compound; symmetry; case; experimental value; functional; remark; result
SnPtS4; Imma; -; -; GGA-PBE; -; direction-averaged hole mass mh (harmonic mean) 0.674 m₀
BiSbTe3; -; 2D sheet; -; GGA-PBE; -; "mean distance to the closest neighbouring atom 3.081 angstrom; vertical height h between the lowest and highest atoms 7.493 angstrom; unit cell dimension a 4.372 angstrom; mean distance between the Te site and its first-shell neighbors 3.146 angstrom"
CaNi3Si7; R-3c; -; -; GGA-PBE; -; "unit cell dimension a 7.481 angstrom; cell length c 19.00 angstrom"
β-Y2Si2O7; -; -; volume 12.91 Å³/atom (100 K, diffraction); GGA-PBE; -; volume 13.3 Å3/atom
Pb3GeSi6; R3m; -; -; r2SCAN+SOC; doubtful; N(E) within ~0.2 eV of EF 0.117 states/eV per atom
Cs3CoBr5; I4/mcm; -; -; DFT-LDA; -; calculated band gap 0.60 eV
hexagonal Li3P; P6_3/mmc; +3% biaxial strain in the (0001) plane; unstrained Li3P (P63/mmc): volume 14.63 Å³/atom (167 K, diffraction); revPBE+D3(BJ); -; volume 13.8 Å3/atom
demicheleite-(I) (BiSI); Pnma; -; volume 29.62 Å³/atom (diffraction); r2SCAN+D4; -; volume 31.5 Å3/atom
Ga3P2As; Cm; -; -; HSE06@PBE; -; calculated band gap 1.82 eV
Eu2IrZn3; P63/mmc; -; -; PBE+U; -; volume 20.8 Å3/atom
CoSe; P6_3/mmc; +0.5% uniaxial strain along [0001]; -; DFT-LDA; -; N(E) within ~0.2 eV of EF 0.939 states/eV per atom
Sn2SiGeO8; Immm; +2% biaxial strain in the (001) plane; -; GGA-PBE; -; calculated band gap 0.62 eV
Pb2FeNbO6; P4/mmm; +3% shear strain between [001] and [100]; unstrained PbFe0.5Nb0.5O3 (alloy, rhombohedral perovskite, R3): ordered moment 2.55 μB (polycrystal, for Fe, 4.2 K, neutron diffraction); GGA-PBEsol; -; "N(E) within ~0.2 eV of EF 0.320 states/eV per atom; spin polarisation near the Fermi level -48.87 %; maximum local spin moment 2.924 Bohr magnetons; strain energy Es 2.758 meV atom⁻¹; tangential stress 2.377 GPa"
scheelite-type AgTcO4; -; +1% uniaxial strain along [001]; -; r2SCAN+SOC; doubtful; direction-averaged hole mass mh (harmonic mean) 2.342 m₀
GaAlAs2; P3m1; -; -; GW (G0W0@PBE); -; calculated minimum direct band gap 1.079 eV
HfSiC2; P6_3mc; -; -; GGA-PBE; -; "unit cell dimension a 3.315 angstrom; cell length c 11.21 angstrom; mass per unit volume 7.181 g/cm^3; mean distance to the closest neighbouring atom 1.980 angstrom; shortest Si nearest-neighbour distance 1.904 angstrom; longest Si bond length in the first coordination shell 1.999 angstrom"
Ba2BiNbO6; Amm2; -; Ba2BiNbO6 (double perovskite, R-3): band gap 2.8 eV (film, 300 K, UV-vis-NIR absorption); AM05; -; calculated band gap 0.61 eV
Y2InGaO6; R3; +3% shear strain between [1-100] and [0001]; -; GGA-PBEsol; -; "mean distance to the closest neighbouring atom 2.073 angstrom; shortest Y nearest-neighbour distance 2.159 angstrom; longest Y bond length in the first coordination shell 2.384 angstrom"
RhCu; Pm-3m; -; -; GGA-PBE; -; "relative energy E_rel (reference: Pmma structure) 41.52 meV atom⁻¹; νH 0.384"
Hf3ZrO8; I-42m; -3% uniaxial strain along [001], other dimensions held; -; PET-MAD-S 1.6 (machine-learned potential); -; "strain energy Es 10.68 meV atom⁻¹; stress along the uniaxial loading direction (positive for tension) -10.79 GPa"
TaMn6Al3As3; P-6m2; -2.4% biaxial strain in the (0001) plane; -; GGA-PBEsol; -; total magnetic moment per atom 0.83 μB/atom
β-Li3PO4; Pmn21; +2.4% uniaxial strain along [001], other dimensions held; -; rSCAN; -; direction-averaged hole mass mh (harmonic mean) 3.419 m₀
AlInGa6As8; I-42m; -0.5% uniaxial strain along [100]; -; DFT-LDA; -; "direction-averaged hole mass mh (harmonic mean) 0.085 m₀; strain energy Es 0.150 meV atom⁻¹; stress along the uniaxial loading direction (positive for tension) -0.378 GPa"
CdSnSbBi; R3m; +0.75% biaxial strain in the (0001) plane; -; PET-OMat-S (machine-learned potential); -; volume 38.5 Å3/atom
Pb9TiO11; P4; -; -; HSE; -; calculated band gap 2.45 eV
spinel HgCr2S4; -; -3% uniaxial strain along [001]; -; PET-OMat-S (machine-learned potential); -; "strain energy Es 3.241 meV atom⁻¹; stress along the uniaxial loading direction (positive for tension) -1.750 GPa"
moissanite-6H (SiC); -; started as P63mc (form 2); -; GGA-PBEsol; doubtful: it includes the strain energy of another functional's geometry; relative energy E_rel (reference: R3m structure) -0.05 meV atom⁻¹
Al2PSb; R3m; at 2 GPa; -; GGA-PBE; -; "unit cell dimension a 4.096 angstrom; cell length c 20.20 angstrom; mass per unit volume 3.508 g/cm^3; mean distance to the closest neighbouring atom 2.445 angstrom; shortest Sb nearest-neighbour distance 2.584 angstrom; longest Sb bond length in the first coordination shell 2.649 angstrom"
Li4AgF5; C2/m; -; -; GGA-PBEsol; -; "shear modulus (VRH average) 15.74 GPa; Young's modulus (Voigt–Reuss–Hill average) 43.21 GPa"
Fe2SSe; P4mm; -; -; r²SCAN; doubtful; "N(E) within ~0.2 eV of EF 0.568 states/eV per atom; avg. Fermi velocity vF 2.929 10⁵ m/s"
Pb2BiTaS6; C2/m; -; -; SevenNet-l3i5 (machine-learned potential); -; bulk modulus B 53 GPa
cubic PbTiO3; -; -; PbTiO3 (P4mm): volume 12.67 Å³/atom (158 K, diffraction); DFT-LDA; -; volume 11.7 Å3/atom